Simulation summary

BaCa2LaNi (space group P4/mmm), neutral Ca-on-La antisite, 30-atom cell | r²SCAN | density of states N(E) averaged over approximately EF ± 0.4 eV: 0.895 states/eV per atom
As1 Ga3 In1 Sb3 (space group R3m), neutral gallium-on-indium antisite, 32-atom cell | optB88-vdW | density of states N(E) averaged over approximately EF ± 0.4 eV: 0.072 states/eV per atom
Al3 Ba1 Ga4 (space group P4/mmm), zinc incorporated on the aluminum sublattice (8-fold site), 4.17% Zn | PBEsol | density of states N(E) averaged over approximately EF ± 0.4 eV: 0.289 states/eV per atom
Zr2Nb2C3 (space group C2/m) | SOGGA11 | density of states N(E) averaged over approximately EF ± 0.4 eV: 0.338 states/eV per atom
La2Au3GaAl4 (space group P-4m2) | HSEsol | density of states N(E) averaged over approximately EF ± 0.4 eV: 0.340 states/eV per atom
Ca3 Cu2 Sb4 Zn2 (space group P3̄m1) | HSE03 | density of states N(E) averaged over approximately EF ± 0.4 eV: 0.042 states/eV per atom
Al2 C1 Ga1 (space group P6₃/mmc) | HSE06 (remark: doubtful) | density of states N(E) averaged over approximately EF ± 0.4 eV: 0.149 states/eV per atom
orthorhombic calcium ferrate(IV) | r²SCAN+SOC | density of states N(E) averaged over approximately EF ± 0.4 eV: 0.176 states/eV per atom | maximum spin magnetic moment on a single atom: 3.333 μB | largest orbital moment magnitude on any atom: 0.014 μB; vs expt.: ordered moment 3.5 μB (for Fe, the larger of two Fe moments, in a spiral model, at 15 K, by neutron diffraction, on a powder)